[revPBE] zinc-blende AlAs (space group F-43m): TO phonon wavenumber at the Brillouin zone centre = 341 cm-1; vs measured: zone-centre TO phonon 360.9 cm⁻¹ (Raman)
[CAM-B3LYP] BaV2O6·H2O (space group P212121), on the r2SCAN structure: calculated VBM–CBM gap = 7.91 eV
[r2SCAN] lithiophilite (lithium manganese(II) phosphate): binding energy per atom relative to free atoms = 5.23 eV per atom
[LAK] rubidium tetrachloroaurate(III) (space group C2/c, monoclinic): volume per atom = 28.8 Å³ per atom; vs measured: volume 29.33 Å³/atom (diffraction)
[PET-MAD, Reuss's bound at 300 K, on a structure that the potential relaxed and DFT didn't] rock-salt potassium iodide: compression modulus = 10 GPa; vs measured: bulk modulus 12.2 GPa (adiabatic)
[BLYP] EuB6 (space group Pm-3m): formation enthalpy = -0.51 eV per atom
[BLYP] CdI2-type cobalt dibromide (remark: it relaxed far from the starting structure): ion-clamped dielectric constant = 3.68
[r2SCANh] Ba2YbTaO6 (space group Fm-3m, cubic): cell parameter a = 8.385 Å; vs measured: a = 8.39 Å (diffraction)